First-principles data

Crystal; Space group; System; expt.; Theory; Remark; Result
Ca7CdSn16O40; Fmm2; -; -; DFT-HSE06; -; net magnetic moment μ 0.00 μ_B/atom
Pb24O23Te; Amm2; (011)-oriented surface; -; r2SCAN+rVV10; -; γ_surf 0.35 J/m2
NdBiAl2O6; R3; -; -; DFT-HSE06; 4f levels left out; calculated band gap Eg 4.48 eV
double perovskite lanthanum zinc titanate; -; -; -; DFT-HSE06; -; net magnetic moment μ 0.00 μ_B/atom
Sr17MgCu18P18; P-3m1; -; -; DFT-HSE06; -; average volume per atom 20.6 Å^3/atom
elemental selenium (Se); R-3; -; volume = 27.51 Å³/atom (diffraction); r2SCAN+rVV10; -; average volume per atom 27.2 Å^3/atom
TiV8W3; P3m1; (0001)-oriented surface; -; DFT-r2SCAN; -; γ_surf 3.00 J/m2
rock-salt PbTe; Fm-3m; -; formation enthalpy = -70.91 kJ/mol (altaite, 298 K); DFT-r2SCAN; -; E_form -0.50 eV atom⁻¹
Fe3GaGe2; P6/mmm; -; -; DFT-r2SCAN; -; bulk modulus B 128 GPa
Sc2MgO; P63/mmc; (0001) surface; -; DFT-r2SCAN; on the Sc side of (0001), nearest to Sc; r2SCAN dissociative adsorption energy of H2 (adjacent fragments) -2.48 eV
BaPdP2O7; Pnma; -; -; DFT-HSE06; -; "calculated direct gap Eg^dir 2.73 eV; calculated band gap including spin-orbit coupling 2.74 eV"
SrPd2Ag3; P6/mmm; (11-21)-oriented surface; -; DFT-r2SCAN; -; γ_surf 1.01 J/m2
Zr3BiN; Cmcm; (131)-oriented surface; -; DFT-r2SCAN; -; E_vac − EF 3.66 eV
C3A (Ca3Al2O6); R-3m; -; -; DFT-HSE06; -; calculated band gap Eg 4.71 eV
Bi24TiSb7Te48; Cm; -; -; r2SCAN+rVV10; -; bulk modulus B 25 GPa
Ca2Pd2In; C2/c; -; -; DFT-r2SCAN; -; calculated band gap Eg 0.00 eV
Ag2Zn(CO3)2; R-3; -; -; DFT-r2SCAN; -; "density ρ 5.46 g/cm^3; decomposition energy (negative if stable) 35 meV atom⁻¹; cohesive energy 4.73 eV atom⁻¹"
NiZnGa; P42/mmc; -; -; r2SCAN+rVV10; -; "density ρ 7.36 g/cm^3; decomposition energy (negative if stable) 58 meV atom⁻¹; cohesive energy 3.49 eV atom⁻¹; total DOS at the Fermi energy 0.37 per eV per atom"
YPt2In; P63/mmc; (21-30) surface; -; DFT-r2SCAN; -; γ_surf 1.38 J/m2
Sr2PO3N; Pnma; -; -; an optimally tuned hybrid (PBE-based); -; "tuned short-range Hartree–Fock exchange fraction 28.3 %; WF spread Ω for the orbital used to tune the hybrid 2.14 Å²"
ZrIn3; I4/mmm; -; -; r2SCAN+rVV10; -; "shear modulus μ 57 GPa; Young's modulus (Y) 142 GPa"
Ho3PbN; Pm-3m; (100)-oriented surface; -; DFT-r2SCAN; -; γ_surf 0.91 J/m2
YGG garnet; -; interstitial F atom (F_{i}); -; r2SCAN, against HSE06's band edges; -; "donor ionisation energy (EC − ED) 3.03 eV; acceptor charge transition level referenced to the VBM 2.32 eV; distance of the deepest charge transition level from the closer band edge 2.32 eV"
Lu2Ir3Si5; Ibam; -; -; RPBE; -; DFT (RPBE) adsorption energy for O* -1.444 eV
La3MgBi5; P63/mcm; (30-34)-oriented surface; -; r2SCAN+rVV10; -; γ_surf 0.75 J/m2
Tl2Mn3F8; Cmmm; -; -; r2SCAN+U; -; average volume per atom 15.0 Å^3/atom
AgScSe2; P-3m1; -; -; r2SCAN+rVV10; -; average volume per atom 21.5 Å^3/atom
tetrataenite (FeNi); -; (001)-oriented surface; -; DFT-r2SCAN; -; γ_surf 2.64 J/m2
LiGe2As3; Cc; (110)-oriented surface; -; r2SCAN+rVV10; may be polar; γ_surf 0.70 J/m2
YCu2ScTe4; I-4; -; -; DFT-HSE06; -; "calculated direct gap Eg^dir 2.10 eV; calculated band gap including spin-orbit coupling 1.82 eV"
Li6Mn2O7; P-1; -; -; DFT-HSE06; -; calculated direct gap Eg^dir 3.85 eV
Mg2TiN2; P-3m1; -; -; r2SCAN+rVV10; -; average volume per atom 12.0 Å^3/atom